Simulation summary

We ran CHGNet 0.3.0 (machine-learned potential) on trigonal MgCu₂F₆ (P3̄1m) (remark: without LO-TO splitting) and found that its top optical phonon is 451 cm⁻¹. We ran optB88-vdW on O (I4/mmm) (at 6 GPa) and found that its density of states within about 0.2 eV of the Fermi level is 0.378 states/eV per atom and its mean Fermi velocity is 5.655 10⁵ m/s. When rhombohedral HfTiSnS₆ (R3̄) (R3̄ atomic arrangement with 100% mixed pairs) is calculated with HSE06+D3, the computed band gap is 1.34 eV. We ran DFT-PBEsol on tetragonal Co₅Al (P4/mmm) and found that its volume is 10.8 Å³ per atom. We ran PBEsol+D3(BJ) on tetragonal AgZnPO₄ (I4̄) (remark: doubtful) and found that its hole mass (harmonic mean over directions) is 1.934 m_e. We ran GAM on Zr5Al3 (I4/mcm) and found that its energy of formation is -0.39 eV per atom. In the lab, it shows a formation enthalpy of -384 kJ/mol (Knudsen effusion). When rhombohedral Al₃PO₇ (R3m) is calculated with DFT-r2SCAN, the energy of formation is -3.11 eV per atom. When Cu8GaGe2 (Immm) is calculated with DFT-r2SCAN, the energy of formation is 0.02 eV per atom. When orthorhombic Sr₂HgAsSb (Cmc2₁) (+1% (001) biaxial strain, out-of-plane dimension fixed) is calculated with DFT-r2SCAN, the computed smallest direct gap is 0.168 eV. When Y2Ru3Ag (R-3m) is calculated with PET-OMat-S (machine-learned potential), the shear modulus (Hill average) is 36.93 GPa, the Young's modulus (Hill average) is 101.7 GPa, the elastic constant C11 is 199.5 GPa, the elastic constant C12 is 147.3 GPa, the elastic constant C13 is 91.39 GPa and the elastic constant C33 is 189.4 GPa. When monoclinic Sr₂Ni₂As₂N (C2/m) (+2% strain along [001], no Poisson relaxation) is calculated with SevenNet-l3i5 (machine-learned potential), the energy relative to the unstrained cell is 1.898 meV/atom and the uniaxial stress, positive in tension is 1.463 GPa. We ran DFT-r2SCAN on tetragonal TaRhAuZn (I4̄m2) and found that its volume is 15.4 Å³ per atom. We ran DFT-r2SCAN on Pb2La2ZnW2O12 (R-3) and found that its energy of formation is -2.53 eV per atom. When tetragonal Nb₄C₅ (I4/m) (with the lattice vectors of Nb₄N₅) is calculated with DFT-r2SCAN, the mean distance to the nearest neighbour is 2.121 Å and the mean distance from the C site to its first shell of neighbours is 2.161 Å. When cubic CaZrIrAl (F4̄3m) is calculated with DFT-PBEsol (remark: without LO-TO splitting), the top optical phonon is 304 cm⁻¹. When tetragonal UFe₄Si₄ (I4/m) is calculated with DFT-PBEsol (remark: not the ground state), the energy of formation is -0.39 eV per atom. When LaFeN2 (P3121) is calculated with DFT-PBEsol, the net moment is 0.17 μB per atom. When tetragonal Pd₄Co₄Si₃Ge (I4mm) is calculated with DFT-r2SCAN, the density of states within about 0.4 eV of the Fermi level is 0.848 states/eV per atom, the shear modulus (Hill average) is 65.69 GPa, the Young's modulus (Hill average) is 177.3 GPa, the elastic constant C11 is 305.8 GPa, the elastic constant C12 is 92.39 GPa and the elastic constant C13 is 169.3 GPa. When A15 V₃Ir ([110], [001] shear strain component = +4.5%) is calculated with DFT-HSE06 (remark: doubtful), the density of states within about 0.2 eV of the Fermi level is 0.232 states/eV per atom. When hexagonal UReB₃ (P6₃/mmc) is calculated with SevenNet-l3i5 (machine-learned potential), the lowest optical phonon at the zone centre (negative if imaginary) is 98.26 cm⁻¹. We ran PET-OMat-S+D3(BJ) (machine-learned potential) on orthorhombic In₂AlSb₃ (Imm2) and found that its volume is 32.9 Å³ per atom. We ran DFT-PBEsol on Sc3Au2Zn2Ge2 (Cm) and found that its density of states within about 0.2 eV of the Fermi level is 0.582 states/eV per atom, its shear modulus (Hill average) is 47.41 GPa, its Young's modulus (Hill average) is 123.3 GPa, its Poisson's ratio (Hill average) is 0.301, its longitudinal speed of sound in a polycrystal is 4.426 km/s and its transverse speed of sound in a polycrystal is 2.362 km/s. We ran DFT-PBEsol on rhombohedral Nb₄C₃P (R3̄m) (remark: without LO-TO splitting) and found that its top optical phonon is 647 cm⁻¹. We ran LAK on trigonal SrMnWO₆ (P312) and found that its net moment is 0.33 μB per atom.